Task: estimate the HSE06 result for Y2CS (R-3m).
Answer: calculated band gap 0.45 eV

Q: What does r2SCAN give for LiNbO3-type SnMgO3?
A: The calculated band gap is 3.17 eV.
Experiment gives SnMgO3 (phase not stated) an optical gap of 3.38 eV (film, direct allowed, spray-deposited from 1:1 Mg:Sn solution, annealed at 500 C, Tauc plot).

Task: estimate the HSE06 result for 2H-CdI2.
Answer: calculated band gap 3.28 eV
Measurements on it find a band gap of 3.48 eV (an indirect gap, at 77 K, by optical absorption, on a single crystal).

Q: What does evGW0 give for ZnBa2S3 (Pnma)?
A: The calculated band gap is 3.68 eV.
When ZnBa2S3 (Pnma) is measured, the band gap is 3.18 eV (powder, optical absorption spectrum).